Computed values

We ran r2SCAN0 on anti-ReO3 Cu3N and found that its formation energy is 0.13 eV per atom. Experimentally, Cu3N (Pm-3m) has a formation enthalpy of 74.4 kJ/mol, or 0.193 eV/atom (D0_9, 298.15 K).
When YPtSb (space group F-43m) is calculated with DFT-HSE06, the formation energy is -1.43 eV per atom.
When tongbaite (Cr3C2) is calculated with r2SCAN0, the formation energy is 0.33 eV per atom. When it is measured, the formation enthalpy is -87.8 kJ/mol (orthorhombic, 298 K).
When 1T-TiTe2 (space group P-3m1) is calculated with BEEF-vdW, the formation energy is -0.67 eV per atom. Measurements on it find a formation enthalpy of -50.9 kcal/mol.
We ran revPBE on the cesium copper chloride Cs2CuCl4 (space group Pnma) and found that its formation energy is -1.38 eV per atom.
We ran DFT-PBEsol on alpha-CoI2 (space group P-3m1) and found that its formation energy is -0.02 eV per atom. Experimentally, CoI2 (P-3m1) has a formation enthalpy of -88.7 kJ/mol, or -0.306 eV/atom (298 K).
We ran DFT-PBE on LBO (LiB3O5) and found that its formation energy is -2.41 eV per atom. Measurements on it find a formation enthalpy of -1113.7 kcal/mol for Li2B6O10, or -2.683 eV/atom (polycrystal, 298 K, solution calorimetry).
We ran PBE+D3 on intermetallic CeIn3 (space group Pm-3m) and found that its formation energy is -0.42 eV per atom. As measured, it has a formation enthalpy of -47.88 kcal/mol (AuCu3 type, 298 K, DTA).
When Ba(IO3)2·H2O (space group C2/c) is calculated with HSEsol, the formation energy is -1.08 eV per atom. Measurements on it find a formation enthalpy of -1337 kJ/mol for Ba(IO3)2(H2O) (monoclinic, 298 K).
We ran rev-vdW-DF2 on LiSn2As2 (space group R-3m) and found that its formation energy is -0.28 eV per atom.
When intermetallic TmIn3 (space group Pm-3m) is calculated with PBE+D3, the formation energy is -0.41 eV per atom.
We ran HSE06, corrected for spin-orbit coupling on Heusler Ni2HfAl (space group Fm-3m) and found that its formation energy is -0.64 eV per atom. As measured, it has a formation enthalpy of -232.8 kJ/mol (high-temperature direct synthesis calorimetry).
We ran PET-MAD (a learned potential that was trained on r2SCAN), at its own relaxed structure and not DFT's on cubic BaZrO3 and found that its formation energy is -3.61 eV per atom. In experiments on BaZrO3 (Pm-3m), the formation enthalpy is -1780 kJ/mol (cubic perovskite, powder, 298.15 K, emf third-law analysis combined with binary oxide data).
We ran PBE+D3 on VCl3 (space group R-3) and found that its formation energy is -1.34 eV per atom. In the lab, it shows a formation enthalpy of -137 kcal/mol (298 K).
We ran BLYP on zinc blende CdSe (space group F-43m) and found that its formation energy is -0.69 eV per atom. In the lab, CdSe (P63mc) shows a formation enthalpy of -136 kJ/mol.
When intermetallic IrSn2 (space group Fm-3m) is calculated with revPBE+D3, the formation energy is -0.27 eV per atom.